DFT results

LiCa4Al3N6 (space group Im-3m, #229) / hybrid DFT (HSE06) / V/N: 16.0 Å³/atom
RbOsF6 (space group R-3m) / hybrid DFT (HSE06) / computed Eg: 3.66 eV
TiPtCu (space group P4/nmm, #129) / DFT (PBEsol) / formation energy: -0.59 eV per atom
Zr2PtS6 (space group P-3m1, #164), +3% uniaxial strain along [1-100] / DFT-LDA / E(ε) − E(0): 8.118 meV/atom / applied uniaxial stress (σ > 0 for tension): 4.412 GPa
ZnAsS3 (space group C2/m), on the lattice of ZnPS3 / HSE06+D3(BJ) (remark: without LO-TO splitting) / highest phonon wavenumber at q = 0 (without LO–TO splitting): 468 cm^-1
Al4P2AsSb (space group R3m, #160), +3% biaxial strain in the (0001) plane / DFT (r2SCAN) / lowest zone-center optical phonon frequency (negative if imaginary): 57.78 cm^-1 / isotropic average of the lattice thermal conductivity tensor at 300 K: 27.11 W/(m K) / in-plane (⊥ c) lattice thermal conductivity at 300 K: 34.22 W/(m K) / κl,avg (300 K, no isotope scattering): 27.35 W/(m K)
La2TiTe (space group R-3m, #166), on the lattice of La2IrTe / PBEsol+SOC / computed Eg: 0.00 eV
SiBr3 (space group R-3, #148), at 4 GPa / HSE06+D3 / V/N: 27.4 Å³/atom; vs measured: SiBr3 (C2/m) at ambient pressure: volume = 33.76 Å³/atom (173 K, diffraction)
Al5P3Se3 (space group Pmm2, #25) / HSEsol / K0: 61 GPa
HfPtS4 (space group P-3m1, #164), -2% biaxial strain in the (0001) plane / optB88-vdW / V/N: 20.4 Å³/atom
KNa2AuSe2 (space group Pnnm, #58) / DFT (r2SCAN) / θD from elastic constants: 169.1 K
In5N4Sb (space group R3m, #160) / DFT (r2SCAN) / formation energy: 0.02 eV per atom
Rb2Li3I5 (space group C2/m, #12) / PET-MAD-S 1.6 (machine-learned potential) / θD from elastic constants: 134.5 K
BePbS2 (space group Pmc21) / DFT (r2SCAN) / electron band mass: 0.56 m₀
PbLaAgSeTe2 (space group Cmcm, #63) / DFT (PBEsol) / computed min. direct gap: 1.081 eV
Ti2AlN (space group P63/mmc) / DFT-LDA / N(E) within ~0.2 eV of EF: 0.469 states/eV per atom
Na3In2GaO6 (space group P-31m), +2% uniaxial strain along [0001] / DFT (r2SCAN) / mean transverse strain ε_trans: -0.092 %
SrNiSn3 (space group Fmm2, #42) / DFT (PBEsol) / V/N: 24.0 Å³/atom; vs measured: SrNiSn3 (I4mm): volume = 24.44 Å³/atom (diffraction)
Ca2Mg3Pd2 (space group C2/m, #12), -1% biaxial strain in the (001) plane / DFT (r2SCAN) / computed Eg: 0.00 eV
WP4 (space group C2/c) / WC / N(E) within ~0.2 eV of EF: 0.110 states/eV per atom
K2ZrO3 (space group Cmmm, #65) / hybrid DFT (HSE06) / formation energy: -2.38 eV per atom
HgPbCl6 (space group R-3, #148) / r2SCAN+D3(BJ) / computed min. direct gap: 0.959 eV
HfTiNi2Si8 (space group P2/m, #10) / AM05 / N(E) within ~0.4 eV of EF: 0.361 states/eV per atom / mixing enthalpy with respect to R-3m TiNiSi4 and R-3m HfNiSi4: 6.547 meV/atom
Hf2Ti2CN3 (space group Cmmm, #65) / GAM / N(E) within ~0.2 eV of EF: 0.360 states/eV per atom
Ca4SSe3 (space group Pmmm) / PET-MAD-S 1.6+D3(BJ) (machine-learned potential) / formation energy: -2.41 eV per atom
ZnHfO3 (space group R-3, #148) / PBE0 / computed min. direct gap: 6.730 eV
La2Ge2S3OCl2 (space group Pm, #6) / MACE-MPA-0 (machine-learned potential) / lowest zone-center optical phonon frequency (negative if imaginary): 33.66 cm^-1
ScHfZnIn (space group P4mm) / r2SCAN+rVV10 / V/N: 19.7 Å³/atom
BiSeBr (space group P21/m, #11), +1.12% shear strain between [010] and [100] / DFT-LDA / E(ε) − E(0): 0.087 meV/atom / τ_shear: 0.081 GPa
Y3Si2 (space group R-3m, #166) / r2SCAN+D3(BJ) / V/N: 29.4 Å³/atom
MgCN2 (space group R-3m), -1% uniaxial strain along [11-20] / DFT-LDA / V/N: 10.5 Å³/atom
Ni3In (space group Pm-3m, #221), -2.4% uniaxial strain along [001] / hybrid DFT (HSE06) / V/N: 12.9 Å³/atom